formula & symmetry & case & method & remark & computed direct gap E_g^dir [eV] & experiment \\
\hline
zinc-blende GaN & F-43m & - & HSEsol & - & 3.12 & band gap = 3.28 eV (zincblende, 0 K) \\
cubic CsSnCl3 & - & cell and ions relaxed in r2SCAN+rVV10 & G0W0 from r²SCAN & - & 2.00 & band gap = 2.83 eV (cubic perovskite, powder, 300 K, UV-visible diffuse reflectance) \\
NaOsO3 & Pnma & - & HSE06+D3 & - & 1.77 & band gap = 0.1 eV (extrapolated to 0 K, by optical conductivity) \\
Pb3O4 & P42/mbc & - & DFT-PBEsol & - & 1.25 & - \\
KBiSe2 & R-3m & - & DFT (LDA) & - & 1.37 & KBiSe2 (alloy, Fm-3m): band gap = 0.84 eV (diffuse reflectance) \\
wolframite-type FeWO4 & - & using the r2SCAN+U-optimized structure & r²SCANh & - & 1.57 & - \\
SrIn2O4 & Pnma & on the r2SCAN structure & QSGW & - & 5.11 & band gap = 3.67 eV (orthorhombic, powder, diffuse reflectance) \\
VOCl & Pmmn & cell and atomic positions from r²SCAN+U+rVV10 & hybrid DFT (HSE06) & - & 3.12 & band gap = 2.0 eV \\
Cs2PdSe8 & I41/acd & - & r²SCAN+rVV10 & - & 1.37 & - \\
rock-salt SrO & Fm-3m & on the r2SCAN structure & G0W0 from r²SCAN & - & 5.78 & smallest direct gap = 5.79 eV (NaCl type, single crystal, 2 K, direct gap at X point) \\
CsIO3 & R3m & - & hybrid DFT (HSE06) & - & 4.56 & band gap = 4.2 eV (powder) \\
BaLa2ZnO5 & I4/mcm & - & HSEsol & - & 4.87 & - \\
Bi3O4Cl & C2/c & with r2SCAN cell and atomic positions & evGW0 & - & 4.23 & - \\
CoSb3 & Im-3 & - & HSEsol & - & 0.85 & band gap = 0.04 eV (from Shubnikov-de Haas data, p-type) \\
cubic Cs2KMnF6 & - & - & MS2 & - & 1.57 & - \\
half-Heusler TiCoSb & - & - & r²SCAN+D4 & - & 1.95 & - \\
Tb4GaSbS9 & Aea2 & with r2SCAN cell and atomic positions & HISS & 4f levels left out & 3.57 & band gap = 2.44 eV (orthorhombic) \\
In6S7 & P21/m & with r2SCAN cell and atomic positions & evGW0 & - & 1.14 & band gap = 0.64 eV (single crystal, electrical conductivity and Hall coefficient against temperature) \\
AgIO3 & Pca21 & - & B3LYP & - & 4.38 & band gap = 3.4 eV (approximate value) \\
alpha-BeH2 & - & - & hybrid DFT (HSE06) & - & 6.67 & - \\
Rb3Sb2Br9 & P-3m1 & - & r²SCAN0 & - & 3.21 & optical gap = 2.48 eV \\
SmBiW2O9 & Pnma & with r2SCAN cell and atomic positions & DD-RSH-CAM & 4f levels left out & 5.54 & - \\
rock salt MnO & Fm-3m & using the r2SCAN+U-optimized structure & G0W0 from r²SCAN & - & 3.27 & - \\
rutile SnO2 & P42/mnm & on the r2SCAN structure & G0W0 from PBE & - & 2.94 & band gap = 3.7 eV (rutile, 0 K) \\